First-principles data

O$_7$Si$_2$Y$_2$ (space group Fd$\bar{3}$m, #227) by DFT-LDA → ΔE$_f$ -3.59 eV atom⁻¹
Ba2AuCu (space group R3m) by hybrid DFT (HSE06) → c$_{13}$ 7.62 GPa, c$_{33}$ 22.46 GPa, c$_{44}$ 4.30 GPa, isotropic Poisson ratio (VRH) 0.308, longitudinal sound speed in the polycrystalline material 2.249 km s⁻¹, S-wave velocity of the polycrystalline material 1.184 km s⁻¹
CdMg$_2$O$_5$Zn$_2$ (space group I$\bar{4}$m2, #119) by DFT (r2SCAN) → electron effective mass m* 0.27 mₑ
SrGa3 (space group R-3m) by DFT (r2SCAN) → ΔE$_f$ -0.39 eV atom⁻¹
BaCdSe2O6 (space group R-3) by hybrid DFT (HSE06) → softest optical mode frequency at q = 0 (negative if unstable) 64.58 cm-1
γ-CuTi, -3% (110) biaxial strain by PBEsol+DMFT → largest paramagnetic-state d-shell local moment at long times 0.100 μB, largest instantaneous d-shell moment m$_{inst}$ 1.666 μB, quasiparticle mass renormalization 1.136
Mn$_3$Si (space group Pm$\bar{3}$n, #223) by HISS (remark: doubtful) → softest optical mode frequency at q = 0 (negative if unstable) 72.77 cm-1
Hg3PClI2 (space group Pm) by PET-MAD-S 1.6 (machine-learned potential) → softest optical mode frequency at q = 0 (negative if unstable) 22.85 cm-1
AsBiCdO$_6$Sr (space group R3, #146) by DFT (PBEsol) → volume 13.1 Å³/atom
Be$_3$CdTe$_4$ (space group P$\bar{4}$3m, #215) by DFT (r2SCAN) (remark: without LO-TO splitting) → maximum zone-center phonon frequency (no LO-TO splitting) 469 cm-1
Mo$_5$W (space group C2/m, #12) by EAM (force field) (remark: without LO-TO splitting) → maximum zone-center phonon frequency (no LO-TO splitting) 283 cm-1
CdPb$_3$SnTe$_5$ (space group R3m, #160) by DFT (r2SCAN) → ΔE$_f$ -0.44 eV atom⁻¹
wakefieldite (O$_4$VY), applied [001]–[100] shear of +3% by r2SCAN+D3(BJ) → computed energy band gap 3.34 eV; vs lab value: unstrained O4VY (I41/amd): band gap 3.5 eV
NaO$_2$Sb (space group C2/c, #15) by MGGAC → electron effective mass m* 0.40 mₑ
In$_2$Pt (space group Fm$\bar{3}$m, #225), applied [110]–[001] shear of +3% by DFT (r2SCAN) (remark: without LO-TO splitting) → maximum zone-center phonon frequency (no LO-TO splitting) 140 cm-1
cubic BN, under uniaxial strain of +2% in the [001] direction by hybrid DFT (HSE06) → computed energy band gap 5.71 eV; vs lab value: unstrained BN (zinc blende, F-43m): band gap 6.2 eV (soft x-ray emission spectroscopy)
SrCaS2 (space group R-3m) by hybrid DFT (HSE06) → computed direct gap E$_g$,dir 4.111 eV
BrIRb (space group C2/m, #12) by hybrid DFT (HSE06) → computed energy band gap 2.92 eV
Cl$_2$F$_2$Mn (space group P2/c, #13), pressurized to 4.5 GPa by vdW-DF2 → net magnetization 0.60 μB per atom
CsRbSZn (space group F$\bar{4}$3m, #216) by WC → softest optical mode frequency at q = 0 (negative if unstable) 50.33 cm-1
Ag$_3$Au$_2$ (space group I4/mmm, #139), pressurized to 3 GPa by DFT (PBEsol) → softest optical mode frequency at q = 0 (negative if unstable) 82.55 cm-1
F$_6$LiTa (space group Fm$\bar{3}$m, #225) by HSE06+BSE → E$_B$ of the lowest-lying direct exciton 4.060 eV, energy of the first bright exciton 5.195 eV, refractive index n at 589 nm with electron-hole interaction 1.511
PdTiZr (space group P4/nmm, #129) by WC → D(E) averaged from about 0.2 eV below to about 0.2 eV above E$_F$ 0.878 states/eV per atom
Bi$_2$GaIn$_2$P (space group P3m1, #156) by DFT (r2SCAN) → ΔE$_f$ -0.09 eV atom⁻¹